First-principles data

formula; symmetry; system; method; remark; result; measured
cubic InPtSr (001); P2_13, no. 198; 10.5 Å thick layer; vdW-DF3-opt1; -; DOS near E_F (about ±0.2 eV) 0.496 states/eV per atom; -
tetragonal Co5Mn (101); P4/mmm, no. 123; 7.1 Å thick layer; DFT (LDA); doubtful; "DOS near E_F (about ±0.2 eV) 1.424 states/eV per atom; spin polarization P close to the Fermi level -27.48 %; largest atomic spin magnetic moment 1.741 μ_B"; -
AuCuAg2; P4/mmm; -; HISS; -; volume 16.3 Å3/atom; -
tetragonal CuPd2Ta; I4/mmm, no. 139; -; DFT-PBEsol; -; bulk modulus B_0 226 GPa; -
Lu2BiO2; I4/mmm; -; DFT-HSE06; -; DOS near E_F (about ±0.2 eV) 0.096 states/eV per atom; -
tetragonal Ag2BeSiTe4; I-4, no. 82; -; r2SCAN+rVV10; -; "calculated widest band gap in the vicinity of the Fermi level 1.254 eV; calculated electronic gap between occupied and empty levels 1.254 eV"; -
orthorhombic ordered Mg0.25Cd0.25Zn0.5O; Pmm2, no. 25; aluminum-for-zinc substitution, substitution level 1/8; WC; -; "calculated widest band gap in the vicinity of the Fermi level 0.707 eV; calculated electronic gap between occupied and empty levels 0.000 eV"; -
Sr2Au4ZnSi3; P-4m2; neutral Si-on-Au antisite (site 1 of 3), 30-atom cell, from the pure elements; DFT-HSE06; doubtful: it includes the strain energy of another functional's geometry; formation energy E_f 0.70 eV; -
Fe3Ga; Pm-3n; -; vdW-DF2; -; "DOS near E_F (about ±0.4 eV) 0.806 states/eV per atom; spin polarization P close to the Fermi level -14.07 %; largest atomic spin magnetic moment 2.209 μ_B"; Fe3Ga (Fm-3m): ordered moment = 1.7 μB (for Fe)
SrCaSb; I4/mmm; (100) surface, 7.2 Å film; TASK; -; work function 2.47 eV; -
Y3Rh9Sn3Si2; P-62m; -; mTASK; -; DOS near E_F (about ±0.4 eV) 0.238 states/eV per atom; -
orthorhombic Sr2Pd2Au2As2BiSb; Imma, no. 74; -; DFT-PBEsol; -; volume 22.9 Å3/atom; -
Al2MgO4 spinel; -; mercury-for-aluminum substitution, substitution level 1/16; TM; doubtful: it includes the strain energy of another functional's geometry; substitutional energy 9.38 eV; -
hexagonal SnAuZr4C2; P-6m2, no. 187; neutral hydrogen interstitial defect, relative to the pure elements, supercell of 32 atoms; DFT-r2SCAN; -; formation energy E_f 0.29 eV; -
cubic InCuAgHf (110); F-43m, no. 216; 9.2 Å thick layer; DFT-r2SCAN; -; specific surface energy 1.36 J m⁻²; -
orthorhombic IrTiGe; Pnma, no. 62; neutral carbon interstitial defect, 24-atom supercell; OFR2; -; DOS near E_F (about ±0.4 eV) 0.597 states/eV per atom; -
Hf2SnGeO8; Pmmm; -; DFT-HSE06; -; "calculated widest band gap in the vicinity of the Fermi level 3.414 eV; calculated electronic gap between occupied and empty levels 3.414 eV"; -
rhombohedral Sc2O3; R-3c, no. 167; -; DFT-r2SCAN; -; "density ρ 3.887 g/cm³; average distance from each atom to its closest neighbor 2.072 Å; lattice parameter a 5.349 Å; length of lattice vector c 14.27 Å; average distance from Sc to its 6 nearest neighbors 2.136 Å"; Sc2O3 (Ia-3): density = 3.864 g/cm³ (powder, given as specific gravity)
tetragonal ZnRuZr2 (110); P4/mmm, no. 123; 11.5 Å thick layer; HISS; doubtful: it includes the strain energy of another functional's geometry; specific surface energy 2.01 J m⁻²; -
tetragonal Ir5Y2P2; P4/mmm, no. 123; neutral native phosphorus interstitial, relative to the pure elements, supercell of 36 atoms; PET-OMat-S (machine-learned potential); -; formation energy E_f 3.45 eV; -
Ta6WC7; C2/m; -; DFT-PBEsol; -; enthalpy of formation -0.56 eV/atom; -
scheelite-type RbO4I (001); -; 12.9 Å thick layer; TM; -; calculated minimum vertical band gap 3.168 eV; -
tetragonal MnNaK2Cl6; I4/m, no. 87; cesium-for-potassium substitution, substitution level 1/6; DFT-r2SCAN; -; "total spin moment m_s of the cell 12 μ_B; largest atomic spin magnetic moment 3.752 μ_B"; -
trigonal GaSrNaF6; P312, no. 149; oxygen-for-fluorine substitution, 16.7% O doping; DFT-HSE06; -; "lattice parameter a 5.554 Å; length of lattice vector c 5.115 Å; average nearest-neighbor distance at the doped site 1.927 Å; change in average atomic volume 2.364 %"; -